Crystal	Space group	Case	Method	Remark	Result	experiment
calcium subnitride (Ca$_2$N)	R$\bar{3}$m, No. 166	-	PBE+D3(BJ)	-	unit-cell edge length a 3.571 angstrom; cell parameter along the c axis 18.76 angstrom; calculated density 2.264 g/cm3; mean NN distance 2.413 angstrom	a = 3.627, c = 18.972 Å (298 K, diffraction)
tungsten sulfide selenide (WSeS)	P$\bar{6}$m2, No. 187	under biaxial strain of +2.4% in the (0001) plane	PBE+D3(BJ)	-	unit-cell edge length a 3.293 angstrom; cell parameter along the c axis 24.74 angstrom; calculated density 8.431 g/cm3; mean NN distance 2.479 angstrom; shortest Se–X distance (X in the first shell) 2.538 angstrom; first-shell Se bond distance (max.) 2.545 angstrom	-
Cr$_2$FeRuN	P4/mmm, No. 123	-	GGA-PBEsol	-	unit-cell edge length a 3.765 angstrom; cell parameter along the c axis 3.669 angstrom; calculated density 8.778 g/cm3; mean NN distance 2.012 angstrom; shortest N–X distance (X in the first shell) 1.834 angstrom; first-shell N bond distance (max.) 1.882 angstrom	-
Mg$_3$AsBi	Cmme, No. 67	under an applied pressure of 2 GPa	GGA-PBE	-	unit-cell edge length a 8.208 angstrom; cell parameter along the b axis 9.849 angstrom; cell parameter along the c axis 6.425 angstrom; calculated density 4.563 g/cm3; mean NN distance 2.688 angstrom; shortest Bi–X distance (X in the first shell) 2.921 angstrom	-
GeBi$_2$S$_2$Te$_2$	I$\bar{4}$m2, No. 119	under an applied pressure of 4 GPa	r²SCAN	-	unit-cell edge length a 5.773 angstrom; cell parameter along the c axis 11.71 angstrom; calculated density 6.891 g/cm3; mean NN distance 2.830 angstrom; shortest S–X distance (X in the first shell) 2.822 angstrom; first-shell S bond distance (max.) 2.889 angstrom	-
CuAlAsCl	R3m, No. 160	under biaxial strain of -1.2% in the (0001) plane	GGA-PBEsol	-	unit-cell edge length a 3.907 angstrom; cell parameter along the c axis 19.01 angstrom; calculated density 3.983 g/cm3; mean NN distance 2.326 angstrom; shortest Al–X distance (X in the first shell) 2.347 angstrom; first-shell Al bond distance (max.) 2.381 angstrom	-
orthorhombic zinc tin nitride	Pna2$_1$, No. 33	-	r²SCAN	-	unit-cell edge length a 5.853 angstrom; cell parameter along the b axis 6.738 angstrom; cell parameter along the c axis 5.482 angstrom; calculated density 6.516 g/cm3; mean NN distance 2.052 angstrom	ZnSnN2 (Pna21): a = 5.954 Å (film, synchrotron XRD, on the paper's own axes)
CoZnO$_2$	P3m1, No. 156	under biaxial strain of +1.2% in the (0001) plane	GGA-PBEsol	-	unit-cell edge length a 3.225 angstrom; cell parameter along the c axis 15.48 angstrom; calculated density 5.585 g/cm3; mean NN distance 1.956 angstrom; shortest Co–X distance (X in the first shell) 1.932 angstrom; first-shell Co bond distance (max.) 1.973 angstrom	-
Cs$_2$AgBiIBr$_5$	I4mm, No. 107	under an applied pressure of 2 GPa	GGA-PBEsol	-	unit-cell edge length a 7.765 angstrom; cell parameter along the c axis 11.28 angstrom; calculated density 5.417 g/cm3; mean NN distance 2.948 angstrom; shortest Br–X distance (X in the first shell) 2.658 angstrom; first-shell Br bond distance (max.) 2.822 angstrom	-
MgZn3S3Se	R3m	+0.5% uniaxial strain along [1-100]	GGA-PBEsol	-	unit-cell edge length a 3.899 angstrom; cell parameter along the c axis 38.15 angstrom; calculated density 3.937 g/cm3; mean NN distance 2.353 angstrom; shortest Se–X distance (X in the first shell) 2.412 angstrom; first-shell Se bond distance (max.) 2.438 angstrom	-
titanium(III) nitride (TiN)	-	-	GGA-PBE	-	unit-cell edge length a 4.247 angstrom; calculated density 5.364 g/cm3; mean NN distance 2.124 angstrom; shortest Ti–X distance (X in the first shell) 2.124 angstrom; first-shell Ti bond distance (max.) 2.124 angstrom	a = 4.24 Å (cubic, 298 K), density = 5.44 g/cm³ (cubic, theoretical (X-ray) density)
Sn$_2$GeSi$_5$	Cmm2, No. 35	-	GGA-PBEsol	-	unit-cell edge length a 8.077 angstrom; cell parameter along the b axis 8.104 angstrom; cell parameter along the c axis 5.766 angstrom; calculated density 3.964 g/cm3; mean NN distance 2.441 angstrom	-
HfZrNbS6	P3m1	-	PBE+D3(BJ)	-	unit-cell edge length a 3.520 angstrom; cell parameter along the c axis 17.17 angstrom; calculated density 5.002 g/cm3; mean NN distance 2.520 angstrom	-
VFe$_2$Sn	I4/mmm, No. 139	-	GGA-PBE	-	unit-cell edge length a 4.317 angstrom; cell parameter along the c axis 5.859 angstrom; calculated density 8.556 g/cm3; mean NN distance 2.609 angstrom; shortest V–X distance (X in the first shell) 2.609 angstrom; first-shell V bond distance (max.) 3.053 angstrom	-
Mg$_2$Cd$_2$HgS$_5$	R3m, No. 160	-	GGA-PBEsol	-	unit-cell edge length a 4.087 angstrom; cell parameter along the c axis 49.83 angstrom; calculated density 4.384 g/cm3; mean NN distance 2.485 angstrom	-
Y$_4$Co$_3$Ga$_{16}$	P4/mmm, No. 123	-	GGA-PBE	-	unit-cell edge length a 6.035 angstrom; cell parameter along the c axis 11.13 angstrom	-
indium trifluoride (InF$_3$)	R$\bar{3}$c, No. 167	-	GGA-PBEsol	doubtful	unit-cell edge length a 5.406 angstrom	a = 5.41, c = 14.377 Å (diffraction)
Fe$_4$SnGe$_7$	Amm2, No. 38	under biaxial strain of -2% in the (100) plane	GGA-PBEsol	-	unit-cell edge length a 4.993 angstrom; cell parameter along the b axis 8.230 angstrom; cell parameter along the c axis 8.151 angstrom; calculated density 8.432 g/cm3; mean NN distance 2.488 angstrom; shortest Sn–X distance (X in the first shell) 2.584 angstrom	-
MgCr$_7$O$_{12}$	Im$\bar{3}$, No. 204	-	PBE+U	-	unit-cell edge length a 7.443 angstrom	-
TiPtSi$_2$	Pmn2$_1$, No. 31	under biaxial strain of +1% in the (001) plane	GGA-PBE	-	unit-cell edge length a 3.603 angstrom; cell parameter along the b axis 5.574 angstrom; cell parameter along the c axis 6.256 angstrom; calculated density 7.907 g/cm3; mean NN distance 2.530 angstrom; shortest Si–X distance (X in the first shell) 2.509 angstrom	-
rutile tin(IV) oxide	-	-	GGA-PBE	-	unit-cell edge length a 4.832 angstrom; cell parameter along the c axis 3.243 angstrom; calculated density 6.611 g/cm3; mean NN distance 2.092 angstrom; smallest separation between any tin atom and another atom 2.092 angstrom	a = 4.761, c = 3.201 Å (tetragonal, polycrystal, minority phase in sintered SnTe pellet, powder XRD Rietveld), density = 6.99 g/cm³ (cassiterite, gem-quality mineral)
Cs$_2$AuInBr$_6$	Fm$\bar{3}$m, No. 225	-	GGA-PBE	-	unit-cell edge length a 11.17 angstrom; calculated density 5.033 g/cm3; mean NN distance 3.020 angstrom; shortest Cs–X distance (X in the first shell) 3.951 angstrom; first-shell Cs bond distance (max.) 3.951 angstrom	-
HfSnO$_4$	Cmmm, No. 65	under an applied pressure of 2.5 GPa	GGA-PBEsol	-	unit-cell edge length a 6.741 angstrom; cell parameter along the b axis 6.794 angstrom; cell parameter along the c axis 3.187 angstrom; calculated density 8.219 g/cm3; mean NN distance 2.064 angstrom; shortest Hf–X distance (X in the first shell) 2.063 angstrom	-
orthorhombic BaBr2	Pnma	-	GGA-PBEsol	-	unit-cell edge length a 8.154 angstrom; cell parameter along the b axis 4.902 angstrom; cell parameter along the c axis 9.830 angstrom; calculated density 5.023 g/cm3; mean NN distance 3.237 angstrom	a = 8.276, b = 4.956, c = 9.919 Å (quoted from Brackett et al., on the paper's own axes), density = 4781 kg/m³ (297 K)
FeCoC2O6	R-3	-2.4% biaxial strain in the (0001) plane	DFT-LDA	-	unit-cell edge length a 4.489 angstrom; cell parameter along the c axis 14.82 angstrom; calculated density 4.523 g/cm3; mean NN distance 1.435 angstrom; shortest O–X distance (X in the first shell) 1.286 angstrom; first-shell O bond distance (max.) 1.286 angstrom	-
GaAl$_2$N$_3$	Cmc2$_1$, No. 36	-	GGA-PBEsol	-	unit-cell edge length a 3.137 angstrom; cell parameter along the b axis 16.28 angstrom; cell parameter along the c axis 5.061 angstrom; calculated density 4.260 g/cm3; mean NN distance 1.899 angstrom; shortest Ga–X distance (X in the first shell) 1.939 angstrom	-
Zn$_{10}$SSe$_8$Te	Cm, No. 8	under biaxial strain of -2% in the (001) plane	GGA-PBEsol	-	unit-cell edge length a 27.89 angstrom; cell parameter along the b axis 3.925 angstrom; cell parameter along the c axis 8.134 angstrom; calculated density 5.443 g/cm3; mean NN distance 2.406 angstrom; shortest Te–X distance (X in the first shell) 2.543 angstrom	-
NiCu$_2$Al	F$\bar{4}$3m, No. 216	under an applied pressure of 6 GPa	GGA-PBEsol	-	unit-cell edge length a 5.642 angstrom; calculated density 7.870 g/cm3; mean NN distance 2.443 angstrom; shortest Al–X distance (X in the first shell) 2.443 angstrom; first-shell Al bond distance (max.) 2.443 angstrom; (V − V$_0$)/V$_0$ -3.276 %	-
SnMoSe$_4$	P$\bar{6}$m2, No. 187	under biaxial strain of -2% in the (0001) plane	rev-vdW-DF2	-	unit-cell edge length a 3.451 angstrom; cell parameter along the c axis 13.09 angstrom; calculated density 6.522 g/cm3; mean NN distance 2.648 angstrom; shortest Sn–X distance (X in the first shell) 2.723 angstrom; first-shell Sn bond distance (max.) 2.723 angstrom	-
Ti2TaNbRu4	P4/mmm	-	GGA-PBEsol	-	unit-cell edge length a 3.061 angstrom; cell parameter along the c axis 12.62 angstrom; calculated density 10.87 g/cm3; mean NN distance 2.650 angstrom; shortest Ti–X distance (X in the first shell) 2.609 angstrom; first-shell Ti bond distance (max.) 2.659 angstrom	-
chalcopyrite silver aluminium diselenide	I$\bar{4}$2d, No. 122	-	GGA-PBE	-	unit-cell edge length a 6.029 angstrom; cell parameter along the c axis 11.12 angstrom; calculated density 4.810 g/cm3; mean NN distance 2.488 angstrom	a = 5.96, c = 10.74 Å (chalcopyrite), density = 5.07 g/cm³ (chalcopyrite, X-ray)
TaMoN$_2$	P3m1, No. 156	-1% [0001] uniaxial strain	r²SCAN	-	unit-cell edge length a 2.897 angstrom; cell parameter along the c axis 11.42 angstrom; calculated density 12.20 g/cm3; mean NN distance 2.182 angstrom; shortest Mo–X distance (X in the first shell) 2.141 angstrom; first-shell Mo bond distance (max.) 2.221 angstrom	-